{"compound": "Sr2RuNbO6", "space_group": "#123", "method": "HSE06", "largest spin moment on one atom [μB]": 0.832}
{"compound": "Na4AsBr", "space_group": "#139", "method": "PBE", "lattice constant a [Å]": 6.684, "lattice constant c [Å]": 7.792, "density [g/cm³]": 2.355, "mean distance to the nearest neighbour [Å]": 3.062, "shortest distance from As to its first shell of neighbours [Å]": 3.062, "longest distance from As to its first shell of neighbours [Å]": 3.062}
{"compound": "K2TaVO6", "space_group": "Fm-3m", "system": "on the lattice of K2TaNbO6", "method": "PBE+U", "calculated band gap [eV]": 0.64}
{"compound": "ordered In0.5Al0.5P", "space_group": "#156", "method": "MACE-MPA-0 (machine-learned potential)", "bulk modulus [GPa]": 78}
{"compound": "La3FeAl2O9", "space_group": "#123", "method": "PBE", "remark": "doubtful", "largest spin moment on one atom [μB]": 2.198}
{"compound": "TiSnSe4", "space_group": "#156", "method": "PBE+D3(BJ)", "bulk modulus [GPa]": 35}
{"compound": "La2Sn", "space_group": "#194", "system": "at the lattice parameters of La2Pb", "method": "PBEsol+SOC", "density of states within about 0.2 eV of the Fermi level [states/eV per atom]": 1.787}
{"compound": "ordered W0.5Mo0.5S2", "system": "two-dimensional crystal", "method": "HSE06", "calculated smallest direct gap [eV]": 2.364}
{"compound": "LiVO2", "space_group": "#141", "system": "+2.4% uniaxial deformation along [110], cell otherwise fixed", "method": "PBE", "mean distance to the nearest neighbour [Å]": 2.037, "shortest distance from V to its first shell of neighbours [Å]": 2.019, "longest distance from V to its first shell of neighbours [Å]": 2.057}
{"compound": "Re3S5Se", "system": "two-dimensional crystal", "method": "PBEsol", "calculated band gap [eV]": 0.00}
{"compound": "ordered Sn0.1Si0.4Ge0.5", "space_group": "#160", "method": "GFN1-xTB (tight binding)", "remark": "doubtful: the k-mesh, or the interpolation on it, may be too coarse", "density of states within about 0.2 eV of the Fermi level [states/eV per atom]": 0.064}
{"compound": "Hf2CoNi3Si4", "space_group": "#21", "system": "(001)-plane biaxial strain: +1.5%, cell clamped out of plane", "method": "PBE", "mean distance to the nearest neighbour [Å]": 2.400, "shortest distance from Ni to its first shell of neighbours [Å]": 2.282, "longest distance from Ni to its first shell of neighbours [Å]": 2.293}
{"compound": "wurtzite magnesia", "method": "GW (G0W0@PBE)", "calculated band gap [eV]": 5.56, "lab value": "MgO (Fm-3m): band gap = 7.83 eV"}
{"compound": "ZrSSe", "system": "two-dimensional crystal, both in-plane lattice constants changed by +2%", "method": "rSCAN", "remark": "doubtful", "electron affinity [eV]": 5.03}
{"compound": "ordered Ga0.5Al0.5Sb0.25As0.75", "space_group": "#42", "system": "applied [001]–[010] shear of +1.8%", "method": "PBEsol", "hole mass (harmonic mean over directions) [m_e]": 0.132, "energy relative to the unstrained cell [meV/atom]": 1.175, "shear stress [GPa]": 0.854}
{"compound": "ZrPtSe3Te", "system": "sheet, -2% biaxial strain in its plane", "method": "PBE", "density of states within about 0.2 eV of the Fermi level [states/eV per atom]": 0.286}
{"compound": "B2NP", "space_group": "#187", "method": "rVV10", "volume [Å³/atom]": 12.7}
{"compound": "SrCu2O2", "space_group": "#141", "system": "biaxially strained by +0.8% in the (001) plane", "method": "MACE-MPA-0 (machine-learned potential)", "volume [Å³/atom]": 15.2}
{"compound": "hexagonal vanadium disilicide", "system": "uniaxial strain ε = -2.4% along [11-20]", "method": "PBE", "volume [Å³/atom]": 12.6, "lab value": "unstrained VSi2 (P6422): volume = 12.82 Å³/atom (diffraction)"}
{"compound": "Ti2Co3Al3", "space_group": "#115", "system": "biaxially strained by +1.5% in the (001) plane", "method": "PBE", "strain normal to the (001) plane [%]": -1.827}
{"compound": "Sr4BiSb", "space_group": "#65", "method": "PBE+D3(BJ)", "energy relative to the I4mm order [meV/atom]": 0.298}
{"compound": "NbCrN2", "space_group": "P4/mmm", "system": "on the lattice of NbVN2", "method": "PBEsol", "density of states within about 0.2 eV of the Fermi level [states/eV per atom]": 0.445, "mean Fermi velocity [10⁵ m/s]": 6.035, "spin polarisation near the Fermi level [%]": 1.49, "largest spin moment on one atom [μB]": 2.347}
{"compound": "ordered NiGe0.25Si0.75", "space_group": "#146", "method": "SevenNet-0 (machine-learned potential)", "lowest optical phonon at the zone centre (negative if imaginary) [cm⁻¹]": 93.53}
{"compound": "half-Heusler TiCoAs", "system": "applied [001]–[110] shear of +1.5%", "method": "PET-OMAD-S (machine-learned potential)", "remark": "without LO-TO splitting", "highest zone-center phonon frequency [cm-1]": 284}